First-principles data

zinc-blende mercury telluride by GGA-PBE => atomic volume 37.3 Å3/atom [observed: volume 33.50 Å³/atom (diffraction)]
WMoN2 (P3m1, trigonal) by GGA-PBEsol => atomic volume 11.5 Å3/atom
ZrTiO4 (zirconium titanate) (I41/a, tetragonal) by PET-MAD-S 1.6 (machine-learned potential) => atomic volume 10.7 Å3/atom
ReSTe (F-43m, cubic) by PET-MAD-S 1.6 (machine-learned potential) => atomic volume 21.3 Å3/atom [observed: volume 21.19 Å³/atom (diffraction)]
Ga2TeSe (P-3m1, trigonal) by PBE+D3(BJ) => atomic volume 27.3 Å3/atom
tetragonal STO by WC => atomic volume 11.8 Å3/atom [observed: volume 11.84 Å³/atom (diffraction)]
Sn2S3Te (Pmc21, orthorhombic) by LDA => atomic volume 24.1 Å3/atom
Co4HfZrGe4 (Cmmm, orthorhombic) by GGA-PBEsol => atomic volume 14.2 Å3/atom
Ag3LiCd2 (P-3m1, trigonal) by PET-OMat-S (machine-learned potential) => atomic volume 18.6 Å3/atom
CuCrSe2 (copper chromium diselenide) (R3m, rhombohedral) by MACE-MPA-0 (machine-learned potential) => atomic volume 19.7 Å3/atom [observed: volume 18.89 Å³/atom (diffraction)]
Ga4As3N (P-43m, cubic) by RPBE => atomic volume 20.8 Å3/atom
CsH2PO4 (P21/m) by GGA-PBE => atomic volume 15.4 Å3/atom [observed: volume 14.67 Å³/atom (diffraction)]